First-principles data

Compound; Space group; Case; experiment; Functional; Result
NaB₄CN₃; No. 63; -; -; r²SCAN; magnetic moment 0.00 μB per atom
Ni3B4; Immm; -; -; GGA-PBE; K0 247 GPa
TiRuF8; P21/c; transition: Néel; -; r2SCAN+U fit to orders, Monte Carlo; Néel temperature TN from a fit to the energies of magnetic orderings 12 K
HfNiZn; P-62m; -; -; GGA-PBE; magnetic moment 0.00 μB per atom
iron indium chromium sulfide Fe₂In₂Cr₇S₁₆; No. 6; -; -; r²SCAN; mean atomic volume 19.2 Å³/atom
Bi₄Te₃S₃; No. 6; -; -; GGA-PBE; "theoretical density 6.61 g/cc; energy relative to competing phases 5 meV atom⁻¹; cohesive energy per atom 2.96 eV/atom"
barium magnesium tantalum nitride BaMgTaN₃; No. 44; -; -; r²SCAN; "shear modulus 51 GPa; elastic modulus 135 GPa"
Cs2PbF6; P63mc; -; -; r²SCAN; mean atomic volume 20.8 Å³/atom
gold tin phosphide Au₂Sn₄P₃; No. 166; -; -; r²SCAN; Au d bandwidth Wd (middle 80% of filled states) 2.13 eV
Al₃Cr₂O₅(OH)₅; No. 8; -; -; GGA-PBE; magnetic moment 0.00 μB per atom
manganese thorium selenide MnThSe₃; No. 63; -; volume 23.95 Å³/atom (diffraction); r²SCAN; mean atomic volume 24.2 Å³/atom
mercury cadmium sulfide Hg₄CdS₅; No. 5; -; -; r²SCAN; "theoretical density 6.74 g/cc; cohesive energy per atom 2.08 eV/atom"